Calculated properties

Compound; Symmetry; Theory; Remark; Result; expt.
NiPS3; C2/m; r2SCAN+rVV10; -; "largest atomic moment 1.39 μB; magnetisation 0.00 T; lead of parallel spins over the best other order -56 meV per magnetic atom"; ordered moment 1.05 μB (for Ni, by neutron diffraction)
NiF4; C2/m; r²SCAN; -; "largest atomic moment 2.11 μB; magnetisation 0.40 T"; -
Y5Re2O12; C2/m; r²SCAN; -; "largest atomic moment 0.23 μB; magnetisation 0.00 T; lead of parallel spins over the best other order -3 meV per magnetic atom"; -
Fe2CoRhN; P4/mmm; r²SCAN; -; "largest atomic moment 2.81 μB; magnetisation 1.78 T; size of the spin polarisation at Fermi level 69 %; lead of parallel spins over the best other order 68 meV per magnetic atom"; -
Li4CuZnO4; Pmm2; r²SCAN; -; "largest atomic moment 0.64 μB; magnetisation 0.00 T; lead of parallel spins over the best other order -2 meV per magnetic atom"; -
KCrSnS4; Pm; r²SCAN; -; "largest atomic moment 2.78 μB; magnetisation 0.00 T; lead of parallel spins over the best other order -20 meV per magnetic atom"; -
Mn6GeSbO12; R3; r²SCAN; the magnetic order is undecided; "largest atomic moment 4.08 μB; magnetisation 0.38 T; size of the spin polarisation at Fermi level 100 %; lead of parallel spins over the best other order -44 meV per magnetic atom"; -
Li3Fe4S7; R3; r²SCAN; -; "largest atomic moment 3.45 μB; magnetisation 0.00 T"; -
NiPd6Zn2Tl; P4/nmm; r²SCAN; -; "largest atomic moment 0.93 μB; magnetisation 0.00 T; size of the spin polarisation at Fermi level 0.0 %; lead of parallel spins over the best other order -1 meV per magnetic atom"; -
HfFeCo; Imma; r²SCAN; -; "largest atomic moment 2.51 μB; magnetisation 0.80 T; size of the spin polarisation at Fermi level 32 %; lead of parallel spins over the best other order 58 meV per magnetic atom"; -
Mg3NiS4; R-3m; r²SCAN; the magnetic order is undecided; "largest atomic moment 1.48 μB; magnetisation 0.17 T; lead of parallel spins over the best other order 0.0 meV per magnetic atom"; -
BaFe3O6; Cmcm; r2SCAN+rVV10; the magnetic order is undecided; "largest atomic moment 3.80 μB; magnetisation 0.33 T; lead of parallel spins over the best other order -60 meV per magnetic atom"; -
NbSeI; R3m; r2SCAN+rVV10; the magnetic order is undecided; "largest atomic moment 0.44 μB; magnetisation 0.07 T; lead of parallel spins over the best other order 0.0 meV per magnetic atom"; -
Ca2MnCoSi2; P4/nmm; r²SCAN; -; "largest atomic moment 3.70 μB; magnetisation 0.00 T; size of the spin polarisation at Fermi level 0.0 %; lead of parallel spins over the best other order -147 meV per magnetic atom"; -
Mn4FePd3; I4/mmm; r²SCAN; -; "largest atomic moment 4.08 μB; magnetisation 0.18 T; size of the spin polarisation at Fermi level 74 %; lead of parallel spins over the best other order -75 meV per magnetic atom"; -
Sc2ZrGe2; P4/mbm; r²SCAN; -; "largest atomic moment 0.23 μB; magnetisation 0.00 T; size of the spin polarisation at Fermi level 0.0 %; lead of parallel spins over the best other order -5 meV per magnetic atom"; -
Mn2FeO6; P2; r2SCAN+U; the magnetic order is undecided; "largest atomic moment 3.92 μB; magnetisation 0.14 T; lead of parallel spins over the best other order -21 meV per magnetic atom"; -
Na2VTeO6; Ima2; r²SCAN; -; "largest atomic moment 0.69 μB; magnetisation 0.00 T; lead of parallel spins over the best other order -4 meV per magnetic atom"; -
MgNi11H6; P-3m1; GGA-PBE; -; "largest atomic moment 0.14 μB; magnetisation 0.09 T; size of the spin polarisation at Fermi level 33 %; lead of parallel spins over the best other order 1 meV per magnetic atom"; -
LuMn3CoB; P6/mmm; r²SCAN; -; "largest atomic moment 2.87 μB; magnetisation 1.41 T; size of the spin polarisation at Fermi level 53 %; lead of parallel spins over the best other order 56 meV per magnetic atom"; -
Rb4RhO4; I4/m; r²SCAN; -; "largest atomic moment 1.33 μB; magnetisation 0.00 T; lead of parallel spins over the best other order -11 meV per magnetic atom"; -
TlMnCl3; Pnma; r2SCAN+U; the magnetic order is undecided; "largest atomic moment 4.45 μB; magnetisation 0.00 T; lead of parallel spins over the best other order 0.0 meV per magnetic atom"; TlMnCl3 (phase not stated): ordered moment 4.7 μB (for Mn, 77 K)
Co3Zn; P63/mmc; GGA-PBE; -; "largest atomic moment 1.63 μB; magnetisation 1.18 T; size of the spin polarisation at Fermi level 82 %; lead of parallel spins over the best other order 81 meV per magnetic atom"; -
NaPbNbTcO6; P1; r2SCAN+rVV10; -; "largest atomic moment 1.56 μB; magnetisation 0.00 T; lead of parallel spins over the best other order -120 meV per magnetic atom"; -